First-principles data

Compound	Symmetry	Case	Theory	Result	experiment
Sb4Se3	Pnma	-	r2SCAN+D3(BJ)	lattice parameter along the a axis 9.665 Å; b-axis length 8.690 Å; c-axis lattice parameter 10.94 Å; crystallographic density Dx 5.234 g/cm³; mean nearest-neighbor separation 2.576 Å; minimum first-shell distance around Sb 2.558 Å	-
InGaAlN3	P3m1	at 2.5 GPa	DFT (r2SCAN)	lattice parameter along the a axis 3.247 Å; c-axis lattice parameter 8.049 Å; crystallographic density Dx 5.728 g/cm³; mean nearest-neighbor separation 1.933 Å; minimum first-shell distance around In 2.078 Å; d_max from In to its first coordination shell 2.175 Å	-
CaMgAg2Zn	F222	-	DFT (r2SCAN)	lattice parameter along the a axis 5.856 Å; b-axis length 5.892 Å; crystallographic density Dx 5.334 g/cm³; mean nearest-neighbor separation 2.821 Å; average distance between Ag and its 5 nearest neighbours 2.720 Å	-
SiC	Imm2	under 4 GPa pressure	DFT (r2SCAN)	lattice parameter along the a axis 3.050 Å; b-axis length 5.606 Å; c-axis lattice parameter 5.175 Å; crystallographic density Dx 3.010 g/cm³; mean nearest-neighbor separation 1.742 Å; minimum first-shell distance around Si 1.867 Å	SiC (4H, P63mc) at ambient pressure: density 3.16 g/cm³
InS	C2/m	-	r2SCAN+D3(BJ)	lattice parameter along the a axis 6.716 Å; b-axis length 3.878 Å; c-axis lattice parameter 8.444 Å; crystallographic density Dx 4.600 g/cm³; mean nearest-neighbor separation 2.522 Å; average distance between S and its 3 nearest neighbours 2.522 Å	InS (Pnnm): density 5.18 g/cm³
Ga₂MgSe₄	P4̄2m	-	DFT (PBEsol)	lattice parameter along the a axis 5.459 Å; c-axis lattice parameter 5.837 Å; crystallographic density Dx 4.579 g/cm³; mean nearest-neighbor separation 2.450 Å	-
Cd₂Pt	Fm3̄m	-	DFT (r2SCAN)	lattice parameter along the a axis 6.379 Å; crystallographic density Dx 10.74 g/cm³; mean nearest-neighbor separation 2.762 Å; average distance between Pt and its 8 nearest neighbours 2.762 Å	-
ordered In₀.₄Ga₀.₄Al₀.₂As	I4̄m2	(001) plane strained biaxially by +0.8%	hybrid DFT (HSE06)	lattice parameter along the a axis 4.163 Å; c-axis lattice parameter 29.13 Å; crystallographic density Dx 5.069 g/cm³; mean nearest-neighbor separation 2.514 Å; minimum first-shell distance around Ga 2.490 Å; d_max from Ga to its first coordination shell 2.496 Å	-
Pd₂SrAs₂	I4/mmm	-	DFT (r2SCAN)	lattice parameter along the a axis 4.395 Å; c-axis lattice parameter 10.32 Å; crystallographic density Dx 7.502 g/cm³; mean nearest-neighbor separation 2.716 Å	a = 4.383, c = 10.179 Å
FeSi-type RuGe	-	-	DFT (r2SCAN)	lattice parameter along the a axis 4.854 Å; crystallographic density Dx 10.09 g/cm³; mean nearest-neighbor separation 2.448 Å; minimum first-shell distance around Ru 2.448 Å; d_max from Ru to its first coordination shell 2.973 Å	a = 4.85 Å (cubic)
Y₂O₂Te	I4/mmm	under 2.5 GPa pressure	DFT (PBEsol)	lattice parameter along the a axis 3.861 Å; c-axis lattice parameter 12.14 Å; crystallographic density Dx 6.190 g/cm³; mean nearest-neighbor separation 2.441 Å; minimum first-shell distance around O 2.212 Å; d_max from O to its first coordination shell 2.212 Å	-
orthorhombic Cu₃Ge	-	(001) plane strained biaxially by +1.5%	DFT (r2SCAN)	lattice parameter along the a axis 4.241 Å; b-axis length 5.320 Å; c-axis lattice parameter 4.446 Å; crystallographic density Dx 8.715 g/cm³; mean nearest-neighbor separation 2.557 Å; minimum first-shell distance around Ge 2.547 Å	Cu3Ge (Pmmn): a = 4.2 Å (on the paper's own axes)
AlPdPt₂	P4/mbm	-	DFT (r2SCAN)	lattice parameter along the a axis 5.364 Å; c-axis lattice parameter 4.113 Å; crystallographic density Dx 14.69 g/cm³; mean nearest-neighbor separation 2.553 Å	-
W₂TiN₃	R32	-	DFT (r2SCAN)	lattice parameter along the a axis 4.947 Å; c-axis lattice parameter 16.82 Å; crystallographic density Dx 12.79 g/cm³; mean nearest-neighbor separation 2.151 Å	-
BSiPN₄	R3	-	hybrid DFT (HSE06)	lattice parameter along the a axis 4.567 Å; c-axis lattice parameter 13.53 Å; crystallographic density Dx 2.567 g/cm³; mean nearest-neighbor separation 1.491 Å	-
hexagonal SnTi₃	-	-	DFT (r2SCAN)	lattice parameter along the a axis 5.889 Å; c-axis lattice parameter 4.750 Å; crystallographic density Dx 6.108 g/cm³; mean nearest-neighbor separation 2.914 Å	a = 5.92, c = 4.76 Å (D0_19), density 6 g/cm³